Task: estimate the DFT (PBEsol) result for hcp Li (biaxially strained by +1.2% in the (11-20) plane).
Answer: lattice parameter a 3.081 angstrom, c-axis lattice parameter 5.048 angstrom, mass density 0.561 g/cm3, mean NN distance 3.032 angstrom, minimum distance from Li to its nearest neighbors 3.032 angstrom and maximum first-shell Li–neighbour separation r_max 3.091 angstrom
Experimentally, unstrained Li (alpha, hcp (Mg type), P63/mmc) has a = 3.111 Å (below 72 K). Experimentally, unstrained Li (hcp, P63/mmc) has a density of 0.544 g/cm³ (78 K, X-ray diffraction).

Q: What does r²SCAN+rVV10 give for MnBr2 [C2/m] (+1.6% biaxial strain in the (001) plane)?
A: The lattice parameter a is 6.746 angstrom, the b-axis lattice constant is 3.894 angstrom, the c-axis lattice parameter is 6.587 angstrom, the mass density is 4.388 g/cm3, the mean NN distance is 2.693 angstrom and the minimum distance from Br to its nearest neighbors is 2.693 angstrom.
Experimentally, unstrained MnBr2 (CdI2 type, P-3m1) has a density of 4.385 g/cm³ (298 K, pycnometry in toluene).

Task: estimate the DFT (PBE) result for chalcopyrite CuAlS2.
Answer: lattice parameter a 5.337 angstrom, c-axis lattice parameter 10.55 angstrom, mass density 3.419 g/cm3, mean NN distance 2.291 angstrom, minimum distance from S to its nearest neighbors 2.280 angstrom and maximum first-shell S–neighbour separation r_max 2.324 angstrom
When it is measured, a = 5.323, c = 10.44 Å (chalcopyrite, 298 K) and the density is 3.47 g/cm³ (chalcopyrite).

Q: What does DFT (PBEsol) give for HfNbTi2O8 [Cmm2] (at 10 GPa)?
A: The lattice parameter a is 6.519 angstrom, the b-axis lattice constant is 6.583 angstrom, the c-axis lattice parameter is 6.022 angstrom, the mass density is 6.363 g/cm3, the mean NN distance is 1.958 angstrom and the minimum distance from O to its nearest neighbors is 1.920 angstrom.

Task: estimate the DFT (PBE) result for ordered Zr0.5Ti0.5Si [P21/m] (biaxially strained by +0.5% in the (100) plane).
Answer: lattice parameter a 5.169 angstrom, b-axis lattice constant 3.742 angstrom, c-axis lattice parameter 6.845 angstrom, mass density 4.899 g/cm3, mean NN distance 2.555 angstrom and minimum distance from Ti to its nearest neighbors 2.622 angstrom

Q: What does DFT (PBE) give for Ni5Pd3 [I4/mmm] (biaxially strained by +1% in the (001) plane)?
A: The lattice parameter a is 5.351 angstrom, the c-axis lattice parameter is 7.167 angstrom, the mass density is 9.916 g/cm3, the mean NN distance is 2.606 angstrom, the minimum distance from Pd to its nearest neighbors is 2.606 angstrom and the maximum first-shell Pd–neighbour separation r_max is 2.676 angstrom.

Task: estimate the DFT (PBEsol) result for Al4NP2As [Amm2] (at 8 GPa).
Answer: lattice parameter a 3.570 angstrom, b-axis lattice constant 7.325 angstrom, c-axis lattice parameter 10.23 angstrom, mass density 3.214 g/cm3 and mean NN distance 2.108 angstrom

Task: estimate the DFT-LDA result for PbSnSeTe [P4/mmm] (+2% [110] uniaxial strain).
Answer: lattice parameter a 4.405 angstrom, c-axis lattice parameter 6.132 angstrom, mass density 7.433 g/cm3, mean NN distance 3.066 angstrom, minimum distance from Se to its nearest neighbors 3.066 angstrom and maximum first-shell Se–neighbour separation r_max 3.146 angstrom

Q: What does DFT (PBEsol) give for YLu2F9 [P-3m1] (remark: doubtful)?
A: The lattice parameter a is 3.877 angstrom, the c-axis lattice parameter is 12.85 angstrom, the mean NN distance is 2.212 angstrom, the minimum distance from Lu to its nearest neighbors is 2.133 angstrom and the maximum first-shell Lu–neighbour separation r_max is 2.284 angstrom.

Q: What does DFT (PBE) give for Sr3Ru2SnO9 [Cmmm]?
A: The lattice parameter a is 5.690 angstrom, the b-axis lattice constant is 17.05 angstrom, the c-axis lattice parameter is 4.019 angstrom, the mass density is 6.200 g/cm3, the mean NN distance is 2.157 angstrom and the minimum distance from Sn to its nearest neighbors is 2.009 angstrom.

Q: What does DFT (PBEsol) give for GaAlNP [Pm]?
A: The lattice parameter a is 5.815 angstrom, the b-axis lattice constant is 3.472 angstrom, the c-axis lattice parameter is 6.037 angstrom, the mass density is 3.861 g/cm3, the mean NN distance is 2.039 angstrom and the lattice angle β of the conventional cell is 90.19 degrees.

Task: estimate the DFT-LDA result for GeSi5 [C2/m] (-1.5% [010] uniaxial strain).
Answer: lattice parameter a 14.33 angstrom, b-axis lattice constant 3.775 angstrom, c-axis lattice parameter 9.195 angstrom, mass density 2.959 g/cm3, mean NN distance 2.333 angstrom and minimum distance from Ge to its nearest neighbors 2.356 angstrom

Q: What does DFT (PBE) give for Cs2Zn3N2Se [P6/mmm] (at 4.5 GPa)?
A: The lattice parameter a is 6.194 angstrom, the c-axis lattice parameter is 6.351 angstrom, the mass density is 4.478 g/cm3, the mean NN distance is 2.358 angstrom, the minimum distance from N to its nearest neighbors is 1.788 angstrom and the maximum first-shell N–neighbour separation r_max is 1.788 angstrom.

Task: estimate the PBE+U result for Ca2CuCo2O5 [C2].
Answer: lattice parameter a 17.20 angstrom, b-axis lattice constant 4.277 angstrom, c-axis lattice parameter 3.304 angstrom and lattice angle β of the conventional cell 100.0 degrees

Q: What does DFT (PBE) give for YFeGa3Ge [I4mm]?
A: The lattice parameter a is 4.244 angstrom and the c-axis lattice parameter is 24.05 angstrom.

Task: estimate the DFT (PBEsol) result for hexagonal LaCl3 (biaxially strained by -0.8% in the (0001) plane).
Answer: lattice parameter a 7.368 angstrom, c-axis lattice parameter 4.341 angstrom, mass density 3.992 g/cm3, mean NN distance 2.911 angstrom, minimum distance from Cl to its nearest neighbors 2.911 angstrom and maximum first-shell Cl–neighbour separation r_max 2.920 angstrom
Experiment gives unstrained LaCl3 (P63/m) a = 7.483, c = 4.375 Å and a density of 3.86 g/cm³ (single crystal).

Q: What does DFT (PBEsol) give for ordered Cd0.25Zn0.75Te [P3m1]?
A: The lattice parameter a is 4.348 angstrom, the c-axis lattice parameter is 14.39 angstrom, the mass density is 5.771 g/cm3, the mean NN distance is 2.651 angstrom, the minimum distance from Zn to its nearest neighbors is 2.626 angstrom and the maximum first-shell Zn–neighbour separation r_max is 2.653 angstrom.

Q: What does DFT (PBE) give for Pt3NiGe2Si2 [Pm]?
A: The lattice parameter a is 5.629 angstrom, the b-axis lattice constant is 3.609 angstrom, the c-axis lattice parameter is 6.053 angstrom, the mass density is 11.42 g/cm3, the mean NN distance is 2.412 angstrom and the lattice angle β of the conventional cell is 90.12 degrees.

Q: What does DFT (PBEsol) give for rocksalt SnTe [Fm-3m]?
A: The lattice parameter a is 6.281 angstrom, the mass density is 6.603 g/cm3 and the mean NN distance is 3.140 angstrom.
In the lab, it shows a = 6.3 Å (rock salt) and a density of 6.5 g/cm³.

Q: What does DFT (PBEsol) give for B2 MgAg [Pm-3m]?
A: The lattice parameter a is 3.282 angstrom, the mass density is 6.208 g/cm3, the mean NN distance is 2.842 angstrom, the minimum distance from Ag to its nearest neighbors is 2.842 angstrom and the maximum first-shell Ag–neighbour separation r_max is 2.842 angstrom.
When it is measured, a = 3.287 Å (CsCl type (B2)) and the density is 6.033 g/cm³ (beta', single crystal, 300 K).

Task: estimate the DFT (PBE) result for wurtzite ZnO [P63mc] (at 5 GPa).
Answer: lattice parameter a 3.249 angstrom, c-axis lattice parameter 5.241 angstrom, mass density 5.642 g/cm3, mean NN distance 1.980 angstrom, minimum distance from Zn to its nearest neighbors 1.980 angstrom and maximum first-shell Zn–neighbour separation r_max 1.987 angstrom
In experiments on ZnO (wurtzite, P63mc) at ambient pressure, a = 3.24, c = 5.19 Å (varistor ceramic main phase, small amount of Co dissolved). In experiments on ZnO (zincite, P63mc) at ambient pressure, the density is 5.6 g/cm³.

Q: What does DFT (PBEsol) give for PbZnSe2 [R-3m] (-1.2% biaxial strain in the (0001) plane)?
A: The lattice parameter a is 3.938 angstrom, the c-axis lattice parameter is 20.25 angstrom, the mass density is 7.884 g/cm3, the mean NN distance is 2.753 angstrom, the minimum distance from Se to its nearest neighbors is 2.664 angstrom and the maximum first-shell Se–neighbour separation r_max is 3.019 angstrom.

Q: What does DFT (PBE) give for KLaRu2O6 [P4/mmm] (-2.4% [001] uniaxial strain)?
A: The lattice parameter a is 4.043 angstrom, the c-axis lattice parameter is 7.547 angstrom, the mass density is 6.410 g/cm3, the mean NN distance is 2.110 angstrom, the minimum distance from O to its nearest neighbors is 1.848 angstrom and the maximum first-shell O–neighbour separation r_max is 2.039 angstrom.

Task: estimate the PBE+U result for Gd2Pd2Cd [P4/mbm].
Answer: lattice parameter a 7.813 angstrom and c-axis lattice parameter 3.778 angstrom

Task: estimate the DFT (PBE) result for Bi2ScAlO6 [P4/mmm] (at 8 GPa).
Answer: lattice parameter a 3.904 angstrom, c-axis lattice parameter 7.669 angstrom, mass density 8.322 g/cm3, mean NN distance 2.053 angstrom and average nearest-neighbor distance at the 6-coordinate Sc site 1.981 angstrom

Task: estimate the DFT (PBEsol) result for BaPbHfZrO6 [Pmmm] (+1.5% biaxial strain in the (001) plane).
Answer: lattice parameter a 4.215 angstrom, b-axis lattice constant 5.804 angstrom, c-axis lattice parameter 5.958 angstrom, mass density 8.091 g/cm3, mean NN distance 2.247 angstrom and minimum distance from Pb to its nearest neighbors 2.902 angstrom

Q: What does DFT (PBEsol) give for MnCoF4 [Cmmm] (-1.6% [100] uniaxial strain)?
A: The lattice parameter a is 6.599 angstrom, the b-axis lattice constant is 6.701 angstrom, the c-axis lattice parameter is 3.239 angstrom, the mass density is 4.402 g/cm3, the mean NN distance is 2.019 angstrom and the minimum distance from F to its nearest neighbors is 1.973 angstrom.

Q: What does DFT (PBE) give for ScB3P4 [R3m] (at 3 GPa)?
A: The lattice parameter a is 3.191 angstrom, the c-axis lattice parameter is 37.09 angstrom, the mass density is 3.066 g/cm3, the mean NN distance is 2.031 angstrom and the average distance from the Sc site to its first coordination shell is 2.638 angstrom.

Q: What does PBE+U give for Cs2Cu3VF12 [C2/m]?
A: The lattice parameter a is 12.43 angstrom, the b-axis lattice constant is 7.128 angstrom, the c-axis lattice parameter is 8.015 angstrom and the lattice angle β of the conventional cell is 121.3 degrees.

Task: estimate the r2SCAN meta-GGA result for Cs2MnTe2 [Ibam].
Answer: lattice parameter a 7.997 angstrom, b-axis lattice constant 15.43 angstrom, c-axis lattice parameter 7.269 angstrom, mass density 4.265 g/cm3, mean NN distance 3.225 angstrom and minimum distance from Mn to its nearest neighbors 2.784 angstrom
Measurements on it find a = 7.963, b = 15.198, c = 7.139 Å (crystal structure determination, on the paper's own axes).

Task: estimate the DFT (PBE) result for Sr2MgIrO6 [Fm-3m] (remark: not the ground state).
Answer: lattice parameter a 7.952 angstrom, mass density 6.444 g/cm3, mean NN distance 2.121 angstrom, minimum distance from Ir to its nearest neighbors 1.935 angstrom and maximum first-shell Ir–neighbour separation r_max 1.935 angstrom

Q: What does PBE+D3(BJ) give for W2Mo2S7Se [Cm] (biaxially strained by +1.2% in the (100) plane)?
A: The lattice parameter a is 24.97 angstrom, the b-axis lattice constant is 3.204 angstrom, the c-axis lattice parameter is 5.549 angstrom, the mass density is 6.622 g/cm3, the mean NN distance is 2.421 angstrom and the minimum distance from S to its nearest neighbors is 2.401 angstrom.